DFT results

WC run on SrCu₂SiS₄ (No. 112) finished: theoretical smallest valence-to-conduction band gap at the same k-point = 0.965 eV [experimental value: SrCu2SiS4 (P31): smallest direct gap = 3.4 eV (powder, diffuse reflectance)]
HSE06 run on Cu₂ZnGeTe₄ (No. 40), +1.5% uniaxial strain parallel to [010] finished: theoretical smallest valence-to-conduction band gap at the same k-point = 0.340 eV
HSE06+D3(BJ) run on C₄H₄TlI₃N₂ (No. 2), at a pressure of 2 GPa finished: theoretical smallest valence-to-conduction band gap at the same k-point = 2.529 eV
r2SCAN run on HfSi5N8 (I-4), +1% biaxial strain in the (001) plane finished: theoretical smallest valence-to-conduction band gap at the same k-point = 4.025 eV
HSE06 run on Sr3Pb3N2Bi2 (P-3m1), at 2 GPa (remark: doubtful: the gap is so narrow that the bands may be crossed or inverted) finished: theoretical smallest valence-to-conduction band gap at the same k-point = 0.144 eV
PBE0 run on CdTeMoO6 (P-421m) finished: theoretical smallest valence-to-conduction band gap at the same k-point = 5.176 eV [experimental value: band gap = 3.59 eV (tetragonal)]
HSE06 run on ordered Sn₀.₁Ge₀.₁Si₀.₈ (No. 44), +2% [001] uniaxial strain, lateral dimensions fixed finished: theoretical smallest valence-to-conduction band gap at the same k-point = 0.926 eV, E_strain = 4.017 meV atom⁻¹, uniaxial tensile stress (negative in compression) = 2.987 GPa
HSE06 run on NaLi2Rh3S6 (R-3), -0.8% uniaxial strain along [0001] finished: theoretical smallest valence-to-conduction band gap at the same k-point = 2.134 eV, orientationally averaged effective hole mass (harmonic average) = 1.443 m_0, E_strain = 0.281 meV atom⁻¹, uniaxial tensile stress (negative in compression) = -0.683 GPa
r2SCAN run on strontium yttrium vanadium oxide (Sr₂YVO₆) (No. 14), at a pressure of 8 GPa finished: theoretical smallest valence-to-conduction band gap at the same k-point = 2.106 eV
HSE06 run on ordered Mg₀.₂₅Hg₀.₅Zn₀.₂₅Te (No. 25), -2% uniaxial strain parallel to [001] finished: theoretical smallest valence-to-conduction band gap at the same k-point = 1.161 eV, orientationally averaged effective hole mass (harmonic average) = 0.200 m_0, E_strain = 1.076 meV atom⁻¹, uniaxial tensile stress (negative in compression) = -0.541 GPa
r2SCAN run on CaSrPBr (No. 160) finished: theoretical smallest valence-to-conduction band gap at the same k-point = 2.082 eV
WC run on ordered In₀.₅Ga₀.₂₅Al₀.₂₅S (No. 82) finished: theoretical smallest valence-to-conduction band gap at the same k-point = 1.817 eV